When Ga$_2$AsSb in Pmm2 ((001) plane strained biaxially by -1%) is calculated with CHGNet 0.3.0 (machine-learned potential), the volume per atom is 27 Å³/atom.
We ran DFT-LDA on MnPd$_3$B$_2$C$_2$ in P-6m2 and found that its volume per atom is 10 Å³/atom.
Experimentally, ZrSiO4 (I41/amd) has a volume of 10.97 Å³/atom (diffraction). When zirconium silicate in F-43m is calculated with r2SCAN+D3(BJ)-ATM, the volume per atom is 23 Å³/atom.
We ran PBE+D3 on In2AlSb2As in P3m1 and found that its volume per atom is 32 Å³/atom.
Experimentally, Y2O3 (Ia-3) has a volume of 14.87 Å³/atom (diffraction). When hexagonal yttria in P-3m1 is calculated with DFT-LDA, the volume per atom is 13 Å³/atom.
We ran MACE-MPA-0 (machine-learned potential) on TiTaNbCo9 in P4mm (+0.8% biaxial strain in the (100) plane) and found that its volume per atom is 12 Å³/atom.
We ran revPBE+D3(BJ) on Al$_3$P$_2$As in P3m1 ((0001) plane strained biaxially by +1.6%) and found that its volume per atom is 21 Å³/atom.
We ran AM05 on SrNbO$_2$Se in P4/mmm (at 15 gigapascals) and found that its volume per atom is 15 Å³/atom.
When MgSc$_2$O$_4$ in I4/mmm is calculated with DFT (PBE), the volume per atom is 11 Å³/atom.
We ran DFT (PBE) on W$_2$MoO$_9$ in Cmmm (uniaxially strained by +1.6% along [001]) and found that its volume per atom is 16 Å³/atom.
When Cu$_2$GaAlO$_4$ in P-3m1 ((0001) plane strained biaxially by +2%) is calculated with r2SCAN meta-GGA, the volume per atom is 11 Å³/atom.
When BaSrFe$_4$Se$_6$ in Amm2 (moments aligned ferromagnetically) is calculated with DFT (PBE), the volume per atom is 25 Å³/atom.